DFT results

crystal & space group & case & experiment & theory & cell volume per atom [A^3/atom] \\
\hline
PtPdAgIn & Pmmm & - & - & HSEsol & 16 \\
BaRh2GaAs & I4mm & - & - & HSE06 & 21 \\
Ir2CuZn & P4mm & +1.5% uniaxial strain along [100] & - & r²SCAN+rVV10 & 13 \\
titanium monotelluride & I41md & - & TiTe (P63/mmc): volume = 20.34 Å³/atom (diffraction) & PBEsol & 21 \\
dimanganese boride & I4/mcm & - & volume = 9.29 Å³/atom (diffraction) & r2SCAN & 9 \\
SrRhAl4Si2 & P4/mmm & - & - & r2SCAN & 18 \\
ordered Hf1.5Zr0.5Rh & P4mm & - & - & PET-MAD-S 1.6 (machine-learned potential) & 19 \\
SnO2 & P42/nmc & - & SnO2 (P42/mnm): volume = 11.92 Å³/atom (diffraction) & rigid-ion Morse (force field) & 12 \\
fluorite-type PtIn2 & - & (111) biaxial strain, ε = -2.4% & unstrained PtIn2 (Fm-3m): volume = 21.48 Å³/atom (diffraction) & r²SCAN-L & 22 \\
La2Rh4NiPdB2 & I4/mmm & +3% [001] uniaxial strain & - & HISS & 15 \\
YNi4Cu & F-43m & - & - & TM & 13 \\
Pb2CuAuO4 & P4/mmm & - & - & mBEEF & 16 \\